Calculated properties

Al2ScLa [P4/mmm, no. 123] | MGGAC | average DOS within approximately ±0.2 eV of the Fermi level: 0.432 states/eV per atom | Fermi velocity averaged over the Fermi surface: 4.832 10⁵ m/s
ordered GaAs0.25Sb0.75 [Cm, no. 8], neutral Ga vacancy defect (Vac_Ga) (site 1 of 6), 32-atom cell | r2SCAN | mean outward NN displacement Δr around the defect: -0.248 Å | largest atomic shift in the host crystal: 0.348 Å
AgAuPt7Pd2 [Cm, no. 8] | EAM (force field) | atomic volume: 15 Å³/atom
MoZrO4 [Cmmm, no. 65], (100) face, 10.0 Å film | r2SCAN | mean distance to the closest neighbouring atom: 1.981 Å | separation of the film's two opposite outermost atomic planes: 9.259 Å | closest atom–atom distance: 1.892 Å
GaBiO3 [Cm, no. 8] | r2SCAN | theoretical bandgap: 2.6 eV
LaCu2F6 [C2/m] | PBEsol | average DOS within approximately ±0.2 eV of the Fermi level: 0.304 states/eV per atom | spin polarisation near the Fermi level: -100 % | largest local spin magnetic moment μ_spin: 0.411 μ_B
Sc4N2O3 [C2/m, no. 12] | HSE06 | E_form: -2.8 eV atom⁻¹
V2MgO4 [I4_1/amd, no. 141], Ru substituting for vanadium (Ru_V), 1 in 8 | PBEsol | substitution energy E_sub: 3.8 eV
KNbO3 [Amm2] | optB88-vdW | atomic volume: 13 Å³/atom [measured: volume = 12.94 Å³/atom (diffraction)]
Zn3Pt12Nb [P4/mmm, no. 123], Al substituting for Pt (Al_Pt) (site 1 of 5), 1 in 24 | r2SCAN | average DOS within approximately ±0.4 eV of the Fermi level: 0.616 states/eV per atom
ZrCs2Cl4Br2 [C2/m, no. 12], (110) face, 12.7 Å film | TM | theoretical minimum direct energy gap: 3.421 eV
Bi5Ba [Immm, no. 71] | SevenNet-0 (machine-learned potential) (remark: doubtful: it relaxed to a cell whose proportions differ from the given one's by over 8%) | lowest ω_opt(Γ) (< 0 if imaginary): 10.17 1/cm
Zr2O [P-3m1, no. 164], (11-20) face, 8.2 Å film | r2SCAN | electron work function: 2.9 eV
In3AlP2Sb2 [Fmm2], neutral In-on-Al antisite, 32-atom cell | HSE06 | theoretical maximum gap around the Fermi energy: 0.636 eV | theoretical E_LUMO − E_HOMO: 0.636 eV
Ge2SnF8 [C2/m], sheet, 1 layer | optB88-vdW | effective mass of electrons: 0.71 m0
In2S3 [Cm, no. 8], 2D sheet, 2 layers | HSE06+D3 | theoretical bandgap: 2.2 eV [measured: bulk In2S3 (beta, tetragonal, I41/amd): band gap = 2.0 eV (single crystal, optical absorption)]